Computed values

When pyrochlore calcium pyroantimonate is calculated with r²SCAN+rVV10, the density is 5.27 g/cm³, the decomposition energy ΔEd (compound minus competing phases) is 25 meV atom⁻¹ and the cohesion energy is 5.12 eV atom⁻¹. We ran r²SCAN+rVV10 on Cu3Au-type Zr₃In(110) surface and found that its WF is 3.99 eV. When orthorhombic CoSeI (Pmmn) is calculated with r²SCAN+rVV10, the density is 6.12 g/cm³, the decomposition energy ΔEd (compound minus competing phases) is 70 meV atom⁻¹ and the cohesion energy is 3.29 eV atom⁻¹. We ran r2SCAN on the (111̄) face of monoclinic CsAsF₄ (cesium tetrafluoroarsenate(III)) (P2₁) and found that its surface energy is 0.11 J/m2. In experiments on Sb2Te3 (R-3m), the band gap is 0.28 eV. When rhombohedral antimony telluride (R3̄m) (spin polarisation off) is calculated with r²SCAN+D4, the calculated bandgap is 0.36 eV. When monoclinic AgCuMgSiS₄ (Pc) is calculated with HISS, the calculated bandgap energy Eg from HISS is 3.46 eV and the calculated excess of the smallest direct bandgap over the fundamental bandgap at the HISS level is 0.00 eV. When InSnTe (R-3m) is calculated with Boltzmann equation in r²SCAN+rVV10, the Wigner coherence term as a fraction of the total lattice thermal conductivity at room temperature (r2SCAN, Boltzmann transport) is 0.78 %, the r2SCAN+rVV10 anisotropy ratio (max/min) of the lattice thermal conductivity at room temperature is 4.8, the κ_lat along the lowest-conductivity axis (T = 300 K, r2SCAN+rVV10) is 1.27 W/mK, the mean phonon Γ/ω (r2SCAN+vdW, 300 K) is 1.3 % and the lattice thermal conductivity (κxx + κyy + κzz)/3 at room temperature (r2SCAN, BTE) is 4.48 W/mK. When orthorhombic NbVCo (Cmcm) is calculated with r2SCAN, the shear modulus is 86 GPa and the modulus of elasticity is 225 GPa.